First-principles data

| formula | symmetry | system | method | formation energy from the elements [eV per atom] | measured |
|---|---|---|---|---|---|
| GaAg3SrSe4 | P42/mmc | - | r²SCAN | -0.57 | - |
| Cu5Se3 | P21 | - | r²SCAN+rVV10 | -0.15 | - |
| ScP3N6 | P-1 | no spin | r²SCAN+rVV10 | -0.93 | - |
| AlCdCuS3 | Cm | - | r²SCAN | -0.89 | - |
| In2Ge | P21/m | - | GGA-PBEsol | 0.03 | - |
| V-phase Ni4Ti4Si7 | - | - | r²SCAN | -0.72 | - |
| NiCd2Mg2Ca2O7 | R-3m | - | r²SCAN | -2.21 | - |
| Rh2SrGe4 | P4/mmm | - | r²SCAN | -0.38 | - |
| ZrMgN2 | I41/amd | - | r²SCAN | -1.61 | - |
| B2 TiCo | Pm-3m | no spin | r²SCAN | -0.25 | TiCo (Pm-3m): formation enthalpy = -82.6 kJ/mol (298 K, direct synthesis calorimetry) |
| AlV3Li2C28S8 | R-3 | - | r²SCAN | -0.36 | - |
| Gd2S3-type yttrium(III) oxide | - | - | r²SCANh | -3.79 | Y2O3 (cubic, Ia-3): formation enthalpy = -455.4 kcal/mol (298 K) |
| Na2MoO5 | P1 | no spin | r²SCAN+rVV10 | -1.83 | - |
| V2IrO7 | Pnma | - | r²SCAN+rVV10 | -2.03 | - |
| MgSO3·5H2O | P1 | - | r²SCAN+rVV10 | -1.31 | - |
| FeNiCs2O4 | R-3 | - | r²SCAN+U | -1.47 | - |
| SnNiTe3 | C2/m | - | r²SCAN+rVV10 | -0.24 | - |
| TlRb7Ge7SiTe12 | P1 | - | r²SCAN+rVV10 | -0.49 | - |
| MnCoSe3 | Pmn21 | - | r²SCAN+rVV10 | -0.54 | - |
| Ru4VTiGe2 | R-3m | - | r²SCAN | -0.59 | - |
| Co10GeB3 | Fm-3m | - | r²SCAN | -0.08 | - |
| ScBO3 | Cmcm | - | r²SCAN | -3.24 | - |
| Ga3BiO6 | Pbcm | no spin | r²SCAN+U+rVV10 | -1.97 | - |
| ReHgCl6 | R-3 | - | r²SCAN+rVV10 | -0.86 | - |